titanite-type CaAlSiO4F: theory against experiment

Formation energy: calculated: r2SCAN+D3(BJ)-ATM -3.47 eV/atom; r²SCAN -3.435 eV/atom; SevenNet-0+D3(BJ) (machine-learned potential) -3.256 eV/atom; mBEEF -3.453 eV/atom; GGA-PBEsol -3.222 eV/atom; PBEsol+D3 -3.33 eV/atom; HSE -3.278 eV/atom; r2SCANh -3.465 eV/atom; SevenNet-l3i5 (machine-learned potential) -3.153 eV/atom; r2SCAN0 -3.507 eV/atom | experiment: -2728 kJ/mol, or -3.534 eV/atom (formation enthalpy, 298.15 K, thermodynamic retrieval using the calorimetric entropy); -2733 kJ/mol, or -3.541 eV/atom (formation enthalpy, 298.15 K, thermodynamic retrieval using the calorimetric entropy)
Volume: calculated: r2SCAN0 10.59 Å³/atom; mBEEF 10.93 Å³/atom; SevenNet-l3i5 (machine-learned potential) 11.13 Å³/atom; GGA-PBEsol 10.78 Å³/atom; r²SCAN 10.76 Å³/atom; r2SCANh 10.69 Å³/atom; r2SCAN+D3(BJ)-ATM 10.68 Å³/atom; PBE0 10.8 Å³/atom; SevenNet-0+D3(BJ) (machine-learned potential) 10.86 Å³/atom; PBEsol+D3 10.63 Å³/atom; HSE 10.81 Å³/atom | experiment: 10.76 Å³/atom (diffraction); 10.75 Å³/atom (diffraction)